DFT results

| compound | space group | theory | result | experiment |
|---|---|---|---|---|
| Pb2HfNbO6 | I4/m | DFT (PBE) | density 9.357 g/cm³; mean distance to the nearest neighbour 2.179 Å; lattice constant a 5.783 Å; lattice constant c 8.296 Å; mean distance from the Nb site to its 6 nearest neighbours 2.040 Å | - |
| Co3Au5 | P4mm, #99 | DFT (PBE) | density 15.61 g/cm³; mean distance to the nearest neighbour 2.653 Å; lattice constant a 2.841 Å; lattice constant c 15.31 Å; mean distance from the Co site to its first shell of neighbours 2.713 Å | - |
| orthorhombic ZnGeN2 | Pna21 | DFT (PBE) | density 5.869 g/cm³; mean distance to the nearest neighbour 1.919 Å; lattice constant a 5.511 Å; lattice constant b 6.496 Å; lattice constant c 5.249 Å; mean distance from the Ge site to its 4 nearest neighbours 1.882 Å | a = 5.467, b = 6.446, c = 5.191 Å (powder XRD, on the paper's own axes) |
| Al3PAsSb | P3m1, #156 | DFT (PBE) | density 3.458 g/cm³; mean distance to the nearest neighbour 2.469 Å; lattice constant a 4.113 Å; lattice constant c 10.11 Å; mean distance from the Al site to its 4 nearest neighbours 2.525 Å | - |
| Sc6Al2CN | Fm-3m, #225 | DFT (PBE) | density 3.272 g/cm³; mean distance to the nearest neighbour 2.411 Å; lattice constant a 8.921 Å; mean distance from the Al site to its 12 nearest neighbours 3.154 Å | - |
| BN | F-43m | DFT (PBEsol) | density 3.512 g/cm³; mean distance to the nearest neighbour 1.562 Å; lattice constant a 3.607 Å; mean distance from the B site to its 4 nearest neighbours 1.562 Å | density 3480 kg/m³ (cubic (β)), a = 3.62 Å (zincblende, 298 K) |
| CuAlSn | I4mm | DFT (PBEsol) | density 6.565 g/cm³; mean distance to the nearest neighbour 2.682 Å; lattice constant a 3.013 Å; lattice constant c 11.66 Å; mean distance from the Al site to its 13 nearest neighbours 2.970 Å | - |
| CrCdTe2 | R3m, #160 | DFT (PBE) | density 5.240 g/cm³; mean distance to the nearest neighbour 2.751 Å; lattice constant a 4.542 Å; lattice constant c 22.33 Å; mean distance from the Cd site to its 4 nearest neighbours 2.846 Å | - |
| Co3Cu3In2Bi2 | Pmm2, #25 | DFT (PBEsol) | density 10.05 g/cm³; mean distance to the nearest neighbour 2.479 Å; lattice constant a 4.339 Å; lattice constant b 5.109 Å; lattice constant c 7.565 Å; mean distance from the Cu site to its 11 nearest neighbours 2.780 Å | - |
| CdZnSi2S6 | R3, #146 | DFT (PBEsol) | density 3.844 g/cm³; mean distance to the nearest neighbour 2.282 Å; lattice constant a 6.007 Å; lattice constant c 17.68 Å; mean distance from the S site to its first shell of neighbours 2.298 Å | - |
| MgHg2SeTe2 | P3m1, #156 | DFT (PBE) | density 6.211 g/cm³; mean distance to the nearest neighbour 2.745 Å; lattice constant a 4.595 Å; lattice constant c 11.11 Å; mean distance from the Hg site to its 4 nearest neighbours 2.827 Å | - |
| Zn6SnSe7 | I4/mmm, #139 | DFT (PBE) | density 6.126 g/cm³; mean distance to the nearest neighbour 2.635 Å; lattice constant a 3.879 Å; lattice constant c 38.33 Å; mean distance from the Zn site to its 6 nearest neighbours 2.735 Å | - |
| LiLaSn2O6 | I-42m | DFT (PBEsol) | density 6.301 g/cm³; mean distance to the nearest neighbour 2.128 Å; lattice constant a 5.572 Å; lattice constant c 8.135 Å; mean distance from the Li site to its 8 nearest neighbours 2.630 Å | - |
| ordered Hf0.5Zr0.5O2 | P-4m2, #115 | DFT (PBE) | density 8.113 g/cm³; mean distance to the nearest neighbour 2.077 Å; lattice constant a 3.608 Å; lattice constant c 5.247 Å; mean distance from the Zr site to its 4 nearest neighbours 2.077 Å | - |
| NaAg7O4 | R-3m | r2SCAN meta-GGA | density 6.470 g/cm³; mean distance to the nearest neighbour 2.061 Å; lattice constant a 6.561 Å; lattice constant c 17.39 Å; mean distance from the Na site to its 2 nearest neighbours 2.125 Å | - |
| W3NbC4 | P4/mmm | DFT (PBE) | density 13.51 g/cm³; mean distance to the nearest neighbour 2.187 Å; lattice constant a 3.111 Å; lattice constant c 8.794 Å; mean distance from the W site to its 6 nearest neighbours 2.197 Å | - |